## NaZnSb (sodium zinc antimonide) (P4/nmm)
PBEsol, quasi-harmonic to first order results
mean linear thermal expansion at 300 K by PBEsol: 26.0 10⁻⁶/K
mean Grüneisen parameter at 300 K by PBEsol: 1.48
expt.: linear thermal expansion coefficient 31.9 10⁻⁶/K (tetragonal PbClF (Cu2Sb) type, 298 to 868 K, high-temperature synchrotron powder XRD)

## Al₂As₄BeSn (I4̄), temperature: 300
PET-MAD, anharmonic (SCPH), on a structure that the potential relaxed and DFT didn't results
lowest static frequency in the superlattice at 300 K by SCPH in a learned potential: 47 cm⁻¹
static frequency of the softest mode that doubles the cell at 300 K by SCPH in a learned potential: 63 cm⁻¹
static frequency of the lowest optical mode at Γ, if it's polar, at 300 K by SCPH in a learned potential: 97 cm⁻¹
anharmonicity σ at 300 K by SCPH in a learned potential: 0.18
vibrational free energy at 300 K by SCPH in a learned potential: 2.0 meV per atom
temperature from which it is stable by SCPH in a learned potential: 0.0 K

## TlHoS2 (R-3m)
r2SCAN+rVV10 results
energy of formation: -1.74 eV per atom

## H₃PdSc (Cmcm)
DFT (r2SCAN) results
volume: 9.0 Å³ per atom

## CuAl2-type iron distannide
DFT (r2SCAN) results
largest atomic moment: 2.50 μB
magnetisation: 0.00 T
size of the spin polarisation at Fermi level: 0.0 %
lead of parallel spins over the best other order: -63 meV per magnetic atom
expt.: ordered moment 1.64 μB (C16 (CuAl2 type), for Fe, 5 K)

## WSCl₄ (tungsten sulfide tetrachloride) (P1̄)
r2SCAN+rVV10 results
volume: 25.6 Å³ per atom
expt.: volume 26.27 Å³/atom (diffraction)

## CdCs₄P₂ (R3̄m), temperature: 300
Boltzmann equation in PET-MAD (on a structure that the potential relaxed and DFT didn't) results
free path beyond which half of the heat is carried at 300 K by the Boltzmann equation in a learned potential: 7.3 nm

## AcLiSb₂Se (I4/mmm)
r2SCAN+rVV10 results
net moment: 0.00 μB per atom

## YRh3C (Pm-3m)
DFT (r2SCAN) results
resistivity at 300 K of a square wire 8 nm wide in r2SCAN: 175.1 μΩ cm

## AsCsTeZn₂ (I4mm)
DFT (r2SCAN) results
energy of formation: -0.66 eV per atom

## KVO3·H2O (P1)
hybrid DFT (HSE06) results
theoretical band gap: 4.40 eV

## PbSb2O6-type CaSb2O6 (P-31m)
DFT (r2SCAN) results
density-of-states mass of the electrons: 0.42 mₑ
electron mass in the lightest direction: 0.38 mₑ
electron mass in the heaviest direction: 0.55 mₑ
electrons' distance to the next band at their edge: 3.04 eV
density-of-states mass of the holes: 7.63 mₑ
hole mass in the lightest direction: 2.46 mₑ